{"formula": "ZrNi2SiGe", "sg": "I4mm, #107", "case": "1 + 1 superlattice", "xc": "SevenNet-l3i5 (machine-learned potential)", "shear modulus (VRH average) [GPa]": 44.39, "VRH Young's modulus [GPa]": 121.7, "Γ-point frequency of the computational cell's topmost phonon branch [1/cm]": 404.6, "polycrystalline Poisson's ratio ν (Hill average)": 0.370, "speed of sound (longitudinal, polycrystalline) [km s⁻¹]": 5.500, "S-wave velocity of the polycrystalline material [km s⁻¹]": 2.497}
{"formula": "Y2Si3Ge3", "sg": "C2/m, #12", "case": "2 + 2 superlattice", "xc": "MACE-MPA-0 (machine-learned potential)", "shear modulus (VRH average) [GPa]": 43.53, "VRH Young's modulus [GPa]": 107.4, "polycrystalline Poisson's ratio ν (Hill average)": 0.234, "speed of sound (longitudinal, polycrystalline) [km s⁻¹]": 5.027, "S-wave velocity of the polycrystalline material [km s⁻¹]": 2.962, "Debye temperature from elastic constants [K]": 359.6}
{"formula": "Mn2Al4GaGe", "sg": "P-3m1", "case": "2 + 2 superlattice", "xc": "PET-OMat-S (machine-learned potential)", "shear modulus (VRH average) [GPa]": 34.58, "VRH Young's modulus [GPa]": 93.94, "polycrystalline Poisson's ratio ν (Hill average)": 0.358}
{"formula": "WFePt2", "sg": "P4/mmm, #123", "xc": "EAM (force field)", "shear modulus (VRH average) [GPa]": 50.06, "VRH Young's modulus [GPa]": 138.5, "second-order elastic constant C11 [GPa]": 312.4, "second-order elastic constant C12 [GPa]": 111.6, "second-order elastic constant C13 [GPa]": 175.9, "second-order elastic constant C33 [GPa]": 224.7}
{"formula": "AgPtB", "sg": "P-6m2, #187", "case": "2 + 2 superlattice", "xc": "PET-OMat-S (machine-learned potential)", "shear modulus (VRH average) [GPa]": 28.29, "VRH Young's modulus [GPa]": 79.97, "Γ-point frequency of the computational cell's topmost phonon branch [1/cm]": 455.3, "polycrystalline Poisson's ratio ν (Hill average)": 0.413, "speed of sound (longitudinal, polycrystalline) [km s⁻¹]": 3.878, "S-wave velocity of the polycrystalline material [km s⁻¹]": 1.490}
{"formula": "Au2InSn", "sg": "P-6m2, #187", "case": "3 + 3 superlattice", "xc": "PET-OMAD-S (machine-learned potential)", "shear modulus (VRH average) [GPa]": 22.35, "VRH Young's modulus [GPa]": 61.59, "polycrystalline Poisson's ratio ν (Hill average)": 0.378, "speed of sound (longitudinal, polycrystalline) [km s⁻¹]": 3.114, "S-wave velocity of the polycrystalline material [km s⁻¹]": 1.379, "Debye temperature from elastic constants [K]": 164.9}
{"formula": "Mn6O", "sg": "P-31m, #162", "xc": "MACE-MPA-0 (machine-learned potential)", "shear modulus (VRH average) [GPa]": 43.12, "VRH Young's modulus [GPa]": 106.4, "second-order elastic constant C11 [GPa]": 102.5, "second-order elastic constant C12 [GPa]": 36.93, "second-order elastic constant C13 [GPa]": 46.35, "second-order elastic constant C33 [GPa]": 145.8}
{"formula": "wurtzite CdSe", "experiment": "shear modulus = 15.3 GPa, Young's modulus = 50 GPa, C11 = 74.1 GPa (hexagonal, single crystal, 298 K), C12 = 46.09 GPa (single crystal, 300 K), C13 = 39.3 GPa (hexagonal, single crystal, constant electric field), C33 = 83.55 GPa (hexagonal, single crystal, 298 K)", "xc": "DFT (r2SCAN)", "shear modulus (VRH average) [GPa]": 14.82, "VRH Young's modulus [GPa]": 40.61, "second-order elastic constant C11 [GPa]": 72.70, "second-order elastic constant C12 [GPa]": 44.65, "second-order elastic constant C13 [GPa]": 37.66, "second-order elastic constant C33 [GPa]": 82.30}
{"formula": "Mo6MgCd", "sg": "Pm-3, #200", "case": "1 + 1 superlattice", "xc": "PET-OMat-S (machine-learned potential)", "shear modulus (VRH average) [GPa]": 27.93, "VRH Young's modulus [GPa]": 79.67, "Γ-point frequency of the computational cell's topmost phonon branch [1/cm]": 344.7, "polycrystalline Poisson's ratio ν (Hill average)": 0.426, "speed of sound (longitudinal, polycrystalline) [km s⁻¹]": 4.887, "S-wave velocity of the polycrystalline material [km s⁻¹]": 1.754}
{"formula": "Sc6Ru4FeCo", "sg": "Pmmm, #47", "case": "1 + 1 superlattice", "xc": "PET-OMat-S (machine-learned potential)", "shear modulus (VRH average) [GPa]": 42.35, "VRH Young's modulus [GPa]": 112.7, "polycrystalline Poisson's ratio ν (Hill average)": 0.330, "speed of sound (longitudinal, polycrystalline) [km s⁻¹]": 4.994, "S-wave velocity of the polycrystalline material [km s⁻¹]": 2.515, "Debye temperature from elastic constants [K]": 331.1}
{"formula": "TiV3", "sg": "P4/nmm, #129", "xc": "PET-MAD-S 1.6 (machine-learned potential)", "shear modulus (VRH average) [GPa]": 23.33, "VRH Young's modulus [GPa]": 65.48, "second-order elastic constant C11 [GPa]": 180.5, "second-order elastic constant C12 [GPa]": 80.09, "second-order elastic constant C13 [GPa]": 84.15, "second-order elastic constant C33 [GPa]": 161.7}
{"formula": "Zr2Co", "sg": "I4/mmm, #139", "xc": "MACE-MPA-0 (machine-learned potential)", "shear modulus (VRH average) [GPa]": 35.42, "VRH Young's modulus [GPa]": 96.99, "second-order elastic constant C11 [GPa]": 181.0, "second-order elastic constant C12 [GPa]": 90.24, "second-order elastic constant C13 [GPa]": 99.20, "second-order elastic constant C33 [GPa]": 173.1}